Calculated properties

## ordered Ba2NCl0.5I0.5 (No. 166)
PET-OMat-S (machine-learned potential) results
elastic stiffness c44: 18.57 GPa
polycrystalline Poisson's ratio ν (Hill average): 0.287
longitudinal wave speed cL in a polycrystal: 3.495 km s⁻¹
shear sound speed (polycrystalline): 1.911 km s⁻¹
elastic-constant Debye temperature TD: 202.6 K

## ordered Hg0.25Zn0.5Cd0.25S0.25Se0.75 (No. 8), +1.5% (001) biaxial strain, out-of-plane dimension fixed
r2SCAN results
lowest q = 0 optical phonon frequency ν_opt (minus sign if imaginary): 27.39 1/cm

## Zr2Co (No. 140)
mBEEF results
theoretical band gap: 0.0 eV
expt.: band gap 0 eV (a metal, no gap)

## ordered Al1.5Ga0.5SSe2 (No. 8)
PBEsol results
remark: doubtful
average electron effective mass: 0.41 m_e

## Mg2CdZnTe4 (R3m)
r2SCAN results
volume per atom: 26 Å³ per atom

## Mn3MoRu2 (P4/mmm)
PET-OMat-S (machine-learned potential) results
GH: 74.81 GPa
modulus of elasticity (Hill average): 197.5 GPa
elastic stiffness c11: 241.3 GPa
elastic stiffness c12: 168.0 GPa
elastic stiffness c13: 149.5 GPa
elastic stiffness c33: 232.1 GPa

## La2SeSO6Cl2 (Pm)
PBEsol results
static dielectric constant κ: 9

## ordered GaP0.8Sb0.2 (No. 44), biaxially strained by +1% in the (100) plane
HSE06 results
remark: without LO-TO splitting
highest-frequency Γ mode without LO–TO splitting: 375 1/cm

## ScSbS (No. 129)
PBEsol results
remark: without LO-TO splitting
highest-frequency Γ mode without LO–TO splitting: 319 1/cm

## HgSb2Se2Cl2 (C2/m), +0.8% biaxial strain in the (001) plane
PET-OMAD-S+D3(BJ) (machine-learned potential) results
volume per atom: 25 Å³ per atom

## Sb2S2Se (R3m)
M08-SO results
theoretical direct band gap: 2.357 eV
expt.: Sb2S2Se (alloy, Pnma): band gap 1.42 eV (film, optical transmission)

## Cs2SnCd2Te4 (No. 12)
HSE06 results
remark: without LO-TO splitting
highest-frequency Γ mode without LO–TO splitting: 160 1/cm

## 2H-CrS2
r2SCANh results
theoretical band gap: 1.0 eV

## Ga6P2As3Sb (P3m1), on the lattice of Al6P2As3Sb
r2SCAN+D3(BJ) results
theoretical band gap: 0.0 eV

## BN (P-6m2), -4.5% uniaxial strain along [1-100], other dimensions held
r2SCAN+rVV10 results
remark: without LO-TO splitting
highest-frequency Γ mode without LO–TO splitting: 1527 1/cm
expt.: unstrained BN (hexagonal, AA' stacking, P63/mmc): highest zone-centre phonon 1367 cm⁻¹ (infrared spectroscopy)

## Ba2PbV6O18 (No. 21)
HSE06 results
volume per atom: 16 Å³ per atom

## rutile SnO2 (No. 136), biaxially strained by -3% in the (110) plane
rigid-ion Morse (force field) results
volume per atom: 11 Å³ per atom
expt.: unstrained SnO2 (P42/mnm): volume 11.92 Å³/atom (diffraction)

## Ti2SiC (No. 123)
MS1 results
average DOS within approximately ±0.2 eV of the Fermi level: 0.148 states/eV per atom

## CaSn2Se2S (No. 38)
HISS results
remark: doubtful: the cell and its end members may not have kept one structure
mixing enthalpy with respect to I4/mmm CaSn2S3 and I4/mmm CaSn2Se3: 5.220 meV atom⁻¹

## Sc2NiPd (No. 123)
MACE-MPA-0 (machine-learned potential) results
K0: 104 GPa

## Ba3SrC8 (C2), +1.8% shear strain between [100] and [010]
r2SCAN results
remark: without LO-TO splitting
highest-frequency Γ mode without LO–TO splitting: 1906 1/cm

## RbTaOI2Br2 (No. 5)
LDA results
formation enthalpy: -1.7 eV atom⁻¹

## ZrCd2 (No. 70)
HSE06 results
volume per atom: 22 Å³ per atom

## CuAgB2S4 (I-4)
HSE06 results
lowest q = 0 optical phonon frequency ν_opt (minus sign if imaginary): 65.57 1/cm